First-principles data

crystal & space group & system & method & result & measured \\
\hline
AgSbHf2O6 & R3, no. 146 & lattice fixed to that of AgSbTi2O6 & DFT (PBE) & mean distance to the nearest neighbour 2.034 Å & - \\
Zr2CSn MAX phase & P63/mmc & -0.75% biaxial strain in the (0001) plane & SCAN & theoretical band gap 0.00 eV & - \\
In3Ga3S2Se4 & Cm, no. 8 & ε_[100] = -2%, uniaxial & rev-vdW-DF2 & volume 26.1 Å³/atom & - \\
LaIr3Si2 & P6/mmm, no. 191 & at p = 5 GPa & DFT (PBEsol) & volume 16.2 Å³/atom & - \\
InAlO3 & R-3c, no. 167 & - & HSE06@PBE & theoretical band gap 3.69 eV & - \\
LaLuAl2O6 & R32, no. 155 & - & DFT (PBE) & formation energy -3.30 eV/atom & - \\
B2NP & P-4m2, no. 115 & Pm ordered phase, 67% dissimilar pairs & DFT (PBE) & volume 8.8 Å³/atom & - \\
C15 ZrV2 & Fd-3m, no. 227 & - & DFT (r2SCAN) & volume 16.4 Å³/atom & volume 17.01 Å³/atom (diffraction) \\
Fe & I4/mmm & - & SCAN & magnetic moment 0.00 μB/atom & Fe (bct, I4/mmm): saturation moment per atom 2.2 μB (40 K, 0.8 nm film on MgO(001), Au capped, polarised neutron reflection) \\
NiO & P4/nmm & - & rev-vdW-DF2 & elastic constant C33 54.14 GPa; elastic constant C44 0.38 GPa; Poisson's ratio (Hill average) 0.349 & NiO (R-3m): Poisson's ratio 0.28 (single crystal, 298 K, Voigt-Reuss-Hill average of measured pseudocubic elastic constants) \\
TiMnO3F2 & P2_1/m, no. 11 & - & PBE+U & formation energy -2.64 eV/atom & - \\
beta1-NiZn & P4/mmm & - & DFT (PBEsol) & elastic Debye temperature 419.6 K & - \\
Hg4Sn2S5Te & P3m1 & - & MACE-MPA-0 (machine-learned potential) & volume 23.9 Å³/atom & - \\
Ga5AlP6 & C222, no. 21 & (001) biaxial strain, ε = +2.4% & GFN1-xTB (tight binding) & volume 22.8 Å³/atom & - \\
GeBi2Sb2Te7 & P3m1, no. 156 & (0001) biaxial strain, ε = +1.5% & DFT (r2SCAN) & hole mass (harmonic mean over directions) 0.056 m_e & - \\
Al3PAs2 & P3m1 & - & revPBE+D3(BJ) & transverse speed of sound in a polycrystal 3.645 km/s; elastic Debye temperature 435.2 K & - \\
HfO2 & Pca21 & - & DFT (PBEsol) & static dielectric constant 21.4 & HfO2 (orthorhombic ferroelectric, Pca21): static permittivity 30 (approximate value, polycrystalline film) \\
CdSnHg2Se4 & Pmmm, no. 47 & (001) biaxial strain, ε = -3% & DFT (PBEsol) & lattice constant a 3.942 Å; lattice constant b 5.550 Å; lattice constant c 8.347 Å; density 8.621 g/cm³; mean distance to the nearest neighbour 2.775 Å; shortest distance from Se to its first shell of neighbours 2.775 Å & - \\
Cr2FeF9 & Cmcm, no. 63 & - & DFT (r2SCAN) & magnetic moment 0.00 μB/atom & - \\
GeHfO4 & P321 & - & MACE-MPA-0 (machine-learned potential) & formation energy -2.58 eV/atom & - \\
ScCu2InO4 & P-3m1, no. 164 & +2% biaxial (0001) strain at constant perpendicular cell length & MACE-MPA-0 (machine-learned potential) & energy relative to the unstrained cell 7.928 meV/atom; mean in-plane stress, positive in tension 4.402 GPa & - \\
quartz (silica) & P3_221, no. 154 & - & DFT (PBE) & energy relative to the C2/c structure 5.26 meV/atom & - \\
CdMnSeTe & Cm & - & DFT (PBEsol) & shortest distance from Te to its first shell of neighbours 2.674 Å; longest distance from Te to its first shell of neighbours 2.791 Å & - \\
MnCo & P4/mmm & -3% biaxial strain in the (110) plane & WC & magnetic moment 0.39 μB/atom & - \\